DFT results

According to PET-OMAD-S (machine-learned potential), the Au-In-Sn compound Au2In3Sn (R-3m) (R-3m ordering, 50% unlike pairs) has a K_0 of 67 GPa. At the GFN1-xTB (tight binding) level, SiC (P3m1) (remark: doubtful: it relaxed to a cell whose proportions differ from the given one's by over 8%) shows a mean atomic volume of 12 Å3/atom. As measured, SiC (24-layer polytype, R3m) has a volume of 10.37 Å³/atom (diffraction). At the EAM (force field) level, CoNi3 (R-3m) (-1.5% biaxial strain in the (0001) plane) shows a mean atomic volume of 11 Å3/atom. At the DFT (PBEsol) level, tetragonal TiPbO3 (P4mm) ((001)-plane biaxial strain: +3%) shows a calculated E_g of 1.7 eV. According to PET-MAD-S 1.6 (machine-learned potential), Si2CGe (Pmn21) ((001)-plane biaxial strain: +0.75%) has a strain energy per atom of 1.073 meV per atom and an average in-plane stress (tensile positive) of 1.539 GPa. At the DFT (PBE) level, chalcopyrite SnZnP2 shows a mean atomic volume of 24 Å3/atom. According to PET-MAD-S 1.6 (machine-learned potential), ordered W0.75Mo0.25Se3 (P4/mmm) has a modulus of rigidity (Hill average) of 23.92 GPa, a VRH Young's modulus of 65.08 GPa, a C11 of 175.8 GPa, a C12 of 29.50 GPa, a C13 of 28.75 GPa and a C33 of 174.4 GPa. According to DFT (r2SCAN), Cs2MgH2F2 (I4/mmm) (+1.5% uniaxial strain along [001]) has a calculated E_g^dir of 4.237 eV. According to hybrid DFT (HSE06), ordered AlSb0.25As0.75 (P-43m) (+1.5% [001] uniaxial strain) has a calculated E_g^dir of 1.371 eV. According to DFT (PBEsol), Zn3SO2 (Cmc21) has a mean atomic volume of 14 Å3/atom. According to DFT (PBE), BaBPF10 (P-62m) (+0.5% biaxial strain in the (0001) plane) has a CBM effective mass of 0.71 m_0. According to hybrid DFT (HSE06), sphalerite (ZnS) has a calculated E_g of 3.2 eV. Experiment gives it a band gap of 3.6 eV (sphalerite, at Γ). According to DFT (PBEsol), ordered AlP0.25As0.5Sb0.25 (I-42m) has a lowest q = 0 optical phonon frequency ν_opt (minus sign if imaginary) of 84.31 cm⁻¹. At the DFT (PBEsol) level, rhabdophane-type YPO4 shows a hole effective mass (harmonic mean over directions) of 3.125 m_0. According to CHGNet 0.3.0 (machine-learned potential), lanthanum iron scandium oxide (La2FeScO6) (R-3) (remark: without LO-TO splitting) has a maximum zone-center phonon frequency (no LO-TO splitting) of 709 cm⁻¹. At the DFT (PBE) level, Zn4SnS3Se2 (R3m) shows a mean atomic volume of 24 Å3/atom.